DFT results

Crystal & Space group & Case & experiment & Theory & Remark & Result \\
\hline
YAl2 & Fd-3m & on the lattice of CaAl2 & - & DFT (LDA) & - & density of states within about 0.2 eV of the Fermi energy 0.607 states/eV per atom \\
orthorhombic BiSn & No. 64 & - & - & RPBE & - & density of states within about 0.2 eV of the Fermi energy 0.566 states/eV per atom \\
TiCoO$_{2}$Br$_{2}$ & - & freestanding sheet, uniaxially strained in-plane by -2%, normal to a shortest lattice vector & - & DFT (PBEsol) & doubtful & density of states within about 0.2 eV of the Fermi energy 0.319 states/eV per atom; near-E$_{F}$ spin polarization -86.80 % \\
Mo2ReS6 & P3m1 & -1.5% biaxial strain in the (0001) plane & - & PBE+D3(BJ) & - & density of states within about 0.2 eV of the Fermi energy 0.376 states/eV per atom; maximum atom-resolved spin moment 0.001 μB; strain energy 3.826 meV/atom; ⟨σ$_{∥}$⟩ (tension positive) -2.360 GPa \\
rhombohedral Fe$_{2}$BiRuO$_{6}$ & No. 146 & - & - & PW91 & doubtful & density of states within about 0.2 eV of the Fermi energy 0.521 states/eV per atom; near-E$_{F}$ spin polarization -86.73 %; maximum atom-resolved spin moment 3.507 μB \\
hexagonal AlCoTi$_{4}$N$_{2}$ & No. 187 & +3% strain applied along the [0001] axis & - & WC & - & density of states within about 0.2 eV of the Fermi energy 0.768 states/eV per atom; strain energy 9.621 meV/atom; uniaxial stress (+ tensile, − compressive) 8.230 GPa \\
rhombohedral CeLaH$_{6}$ & No. 166 & - & - & WC & - & density of states within about 0.2 eV of the Fermi energy 1.079 states/eV per atom; near-E$_{F}$ spin polarization 98.48 %; maximum atom-resolved spin moment 0.877 μB \\
MoN & P63/mmc & - & - & DFT (LDA) & - & density of states within about 0.2 eV of the Fermi energy 0.401 states/eV per atom \\
orthorhombic RuPtCuAl3 intermetallic & Pmmm & - & - & DFT (PBEsol) & - & density of states within about 0.2 eV of the Fermi energy 0.361 states/eV per atom \\
trigonal NbSbBr & No. 156 & (0001) plane strained biaxially by -1% & - & PBE+D3(BJ) & - & density of states within about 0.2 eV of the Fermi energy 0.597 states/eV per atom; avg. Fermi velocity v$_{F}$ 3.898 10⁵ m/s; strain energy 2.622 meV/atom; ⟨σ$_{∥}$⟩ (tension positive) -1.871 GPa \\
B2 PdMg & - & - & - & DFT (PBE) & - & density of states within about 0.2 eV of the Fermi energy 0.457 states/eV per atom; avg. Fermi velocity v$_{F}$ 7.908 10⁵ m/s \\
TiCoGa5 & P4/mmm & -2% uniaxial strain along [001] & - & DFT (PBE) & - & density of states within about 0.2 eV of the Fermi energy 0.439 states/eV per atom; strain energy 3.087 meV/atom; uniaxial stress (+ tensile, − compressive) -2.819 GPa \\
TaMoCo6 & P-6m2 & at 2.5 GPa & - & DFT (PBEsol) & - & density of states within about 0.2 eV of the Fermi energy 0.966 states/eV per atom \\
D022 Ni$_{3}$Cr & - & pressurized to 6 GPa & - & BLYP & - & density of states within about 0.2 eV of the Fermi energy 0.901 states/eV per atom; avg. Fermi velocity v$_{F}$ 2.612 10⁵ m/s; near-E$_{F}$ spin polarization 38.14 %; maximum atom-resolved spin moment 1.291 μB \\
trigonal Nb$_{4}$Cr$_{2}$C$_{3}$ & No. 164 & same cell size and shape as Ta$_{2}$Nb$_{4}$C$_{3}$ & - & DFT (PBE) & doubtful & density of states within about 0.2 eV of the Fermi energy 0.733 states/eV per atom \\
rock-salt hafnium(III) nitride & No. 225 & (001) plane strained biaxially by -1% & - & LDA+SOC & - & density of states within about 0.2 eV of the Fermi energy 0.293 states/eV per atom; avg. Fermi velocity v$_{F}$ 10.92 10⁵ m/s \\
β-elemental tin & - & - & - & SCAN & - & density of states within about 0.2 eV of the Fermi energy 0.471 states/eV per atom; avg. Fermi velocity v$_{F}$ 13.05 10⁵ m/s \\
L10 PtCo & - & - & ordered moment = 1.7 μB (for Co, on a powder) & DFT (PBE) & - & density of states within about 0.2 eV of the Fermi energy 1.069 states/eV per atom; avg. Fermi velocity v$_{F}$ 3.932 10⁵ m/s; near-E$_{F}$ spin polarization -62.41 %; maximum atom-resolved spin moment 1.846 μB \\
rhombohedral ordered W$_{0.625}$Mo$_{0.375}$ & No. 155 & - & - & AM05 & doubtful & density of states within about 0.2 eV of the Fermi energy 0.457 states/eV per atom \\
tetragonal CuW & No. 129 & - & - & DFT (PBE) & - & density of states within about 0.2 eV of the Fermi energy 0.527 states/eV per atom; avg. Fermi velocity v$_{F}$ 4.002 10⁵ m/s \\
hexagonal ReAsF & No. 187 & pressurized to 0.5 GPa & - & rev-vdW-DF2 & - & density of states within about 0.2 eV of the Fermi energy 0.726 states/eV per atom \\
Pb3GeSn2 & I-4m2 & at 3 GPa & - & DFT (PBEsol) & - & density of states within about 0.2 eV of the Fermi energy 0.163 states/eV per atom \\
Mn2B & I4/mcm & - & - & DFT (PBE) & - & density of states within about 0.2 eV of the Fermi energy 0.880 states/eV per atom \\
tetragonal WSeO$_{6}$ & No. 99 & same cell size and shape as WMoO$_{6}$ & - & DFT (LDA) & doubtful & density of states within about 0.2 eV of the Fermi energy 0.355 states/eV per atom \\
CaPbRu2O6 & P4/mmm & - & - & DFT (PBE) & - & density of states within about 0.2 eV of the Fermi energy 0.444 states/eV per atom; near-E$_{F}$ spin polarization -4.67 %; maximum atom-resolved spin moment 1.281 μB \\
Co2Ni2TiGe & P3m1 & at 5 GPa & - & DFT (PBEsol) & - & density of states within about 0.2 eV of the Fermi energy 0.704 states/eV per atom \\
tetragonal InNi$_{2}$La$_{2}$ & No. 127 & shear strain of +3% between the [110] and [001] directions & - & LAK & - & density of states within about 0.2 eV of the Fermi energy 0.670 states/eV per atom \\
monoclinic W$_{2}$Ta$_{3}$C$_{5}$ & No. 12 & (001) plane strained biaxially by -4.5%, remaining dimensions unchanged & - & DFT (PBEsol) & - & density of states within about 0.2 eV of the Fermi energy 0.336 states/eV per atom; strain energy 140.5 meV/atom; ⟨σ$_{∥}$⟩ (tension positive) -51.56 GPa \\
NiAs-type nickel bismuthide & - & +1% strain applied along the [0001] axis & - & DFT (r2SCAN) & - & density of states within about 0.2 eV of the Fermi energy 0.612 states/eV per atom; avg. Fermi velocity v$_{F}$ 6.476 10⁵ m/s; strain energy 0.444 meV/atom; uniaxial stress (+ tensile, − compressive) 0.753 GPa \\
tetragonal Ta$_{2}$S$_{5}$ & No. 139 & pressurized to 3 GPa & - & DFT (r2SCAN) & - & density of states within about 0.2 eV of the Fermi energy 0.387 states/eV per atom; enthalpy relative to the Cmmm phase 305.0 meV/atom \\
rhombohedral Hf$_{4}$CN$_{3}$ & No. 166 & uniaxial ε_[0001] = +3%, ε$_{⊥}$ = 0 & - & DFT (PBEsol) & - & density of states within about 0.2 eV of the Fermi energy 0.275 states/eV per atom; uniaxial stress (+ tensile, − compressive) 13.44 GPa \\
hexagonal NbTa$_{2}$C$_{3}$ & No. 187 & - & - & r²SCAN+rVV10 & - & density of states within about 0.2 eV of the Fermi energy 0.797 states/eV per atom \\